Simulation summary

With LAK, we obtain for the layered CoLiO2(11-20) surface in R-3m (7.0 Å slab) an ionization potential of 4.77 eV. With DFT-PBEsol, we obtain for the (001) surface of TiO2(B) in C2/m (6.3 Å film) an ionization potential of 6.93 eV. In the lab, TiO2 (P42/mnm) shows an ionisation energy of 7.36 eV (single crystal, (001) face, photoelectron spectroscopy). With DFT (LDA), we obtain for the PdTeSe(11-20) surface in P3m1 (3.9 Å slab) an ionization potential of 4.78 eV. With DFT-PBEsol, we obtain for the (110) surface of ScGaAlN3 in I4mm (8.6 Å film) an ionization potential of 4.16 eV.